Calculated properties

At the rev-vdW-DF2 level, BN [P-6m2] (-4.5% biaxial strain in the (0001) plane, other dimensions held) shows a calculated direct gap Eg,dir of 4.771 eV. Experimentally, BN (hexagonal (layered), P63/mmc) has a smallest direct gap of 6.42 eV (film, 300 K, photocurrent excitation spectroscopy).